First-principles data

In2NiTa (I4/mmm)
functional: PBEsol
calculated band gap: 0.00 eV

SiGe (R-3m), -0.75% equibiaxial strain in (0001)
functional: LAK
calculated band gap: 0.90 eV
experiment: Si0.5Ge0.5 (alloy, amorphous): optical gap 1.45 eV (film, hydrogenated a-Si,Ge:H, about 50 at.% Ge, glow discharge, Tauc plot)

ZrTiO4 (P-4m2), at 4 GPa
functional: HSE06
calculated band gap: 4.00 eV
experiment: ZrTiO4 (alloy, Pbcn) at ambient pressure: band gap 3.65 eV (diffuse reflectance at room temperature)

anatase TiO2 (I41/amd), +1% biaxial strain in the (110) plane
functional: GW (G₀W₀@PBE)
calculated band gap: 3.60 eV
experiment: unstrained TiO2 (anatase, I41/amd): band gap 3.15 eV

GaYN2 (R-3m), with the lattice vectors of ScGaN2
functional: HSE06
calculated band gap: 2.30 eV

tetragonal NaNbO3 (P4/mbm)
functional: HSE06@PBE
calculated band gap: 3.63 eV
experiment: NaNbO3 (Pbcm): band gap 3.26 eV

LiSbSe2 (I4_1/amd), -0.75% equibiaxial strain in (100)
functional: PBEsol
calculated band gap: 0.00 eV

TiSi3O8 (C2/m)
functional: PBE
calculated band gap: 1.73 eV

InN (F-43m)
functional: HSE06
calculated band gap: 0.19 eV
experiment: band gap 0.61 eV (zincblende, direct)

rock-salt ZrN (Fm-3m), -1.6% uniaxial strain along [001]
functional: rSCAN
calculated band gap: 0.00 eV
experiment: unstrained ZrN (NaCl type, Fm-3m): band gap 0 eV (a metal, no gap)

SnGeSe2 (Pmn2_1)
functional: HSE06@PBE
calculated band gap: 0.91 eV

GaTlSSe, freestanding sheet
functional: HSEsol
calculated band gap: 1.10 eV

PbSiAs2 (R3m), -1.5% equibiaxial strain in (0001)
functional: revPBE+D3(BJ)
calculated band gap: 0.00 eV

hexagonal Rb3Sb
functional: optB88-vdW
remark: doubtful: the gap is so narrow that the bands may be crossed or inverted
calculated band gap: 0.05 eV
experiment: Rb3Sb (β, cubic): band gap 1.0 eV

beta-AlGaO3, uniaxial [100] strain of +0.8%
functional: PBEsol
calculated band gap: 3.31 eV
experiment: AlGaO3 (alloy, R-3c): band gap 6.45 eV (film, XPS energy-loss onset)

AlCuCoW (Pmm2)
functional: SCAN
calculated band gap: 0.00 eV

ZrS (P4/nmm), -0.75% equibiaxial strain in (001)
functional: revPBE
calculated band gap: 0.00 eV
experiment: unstrained ZrS (NaCl type, Fm-3m): band gap 0 eV (a metal, no gap)

Li2NbBiO6 (R3)
functional: HSE06@PBE
calculated band gap: 2.79 eV

SnSi3 (P-4m2), -1.5% equibiaxial strain in (001)
functional: PBE
remark: doubtful: the gap is so narrow that the bands may be crossed or inverted
calculated band gap: 0.05 eV

Ta2SrBaO6 (P4/mmm), under uniaxial strain of +1.6% in the [100] direction, other dimensions fixed
functional: PBEsol
calculated band gap: 0.00 eV

HfZr3 (Pm-3m)
functional: PBE
calculated band gap: 0.00 eV

ZrPbO2Br2 (P4mm)
functional: PBE0@PBE
calculated band gap: 3.84 eV

tetragonal WSi2
functional: r2SCAN+SOC
calculated band gap: 0.00 eV
experiment: WSi2 (hexagonal, P6222): band gap 0.4 eV (film, from temperature dependence of resistivity, resistivity versus temperature)

MoWS2Se2 (Pm), +3% equibiaxial strain in (001)
functional: r2SCAN
calculated band gap: 0.55 eV
experiment: MoWS2Se2 (alloy, P63/mmc): optical gap 1.74 eV (nanostructure, UV-Vis absorbance)

GaInAsSb (Pmm2), uniaxial [010] strain of -2.25%
functional: SCAN
calculated band gap: 0.00 eV

Mo3WS6Se2 (Cm), under 4 GPa
functional: r2SCAN+D3(BJ)
calculated band gap: 0.70 eV

Zn5SSe2Te2 (R3m), uniaxial [11-20] strain of -1.2%
functional: PBE+D3(BJ)
calculated band gap: 0.29 eV

AgTi (P4/nmm)
functional: PBEsol
calculated band gap: 0.00 eV

ZrHfO4 (P4/mmm)
functional: MS2
calculated band gap: 3.68 eV

SiPCl (P1), under uniaxial strain of +1.6% in the [001] direction, other dimensions fixed
functional: GLLB-SC
calculated band gap: 1.64 eV

Pb2ZrTiO6 (P4mm), +0.5% biaxial strain in the (001) plane
functional: LDA
calculated band gap: 1.59 eV

ZrO2, freestanding sheet
functional: HSE06
calculated band gap: 6.37 eV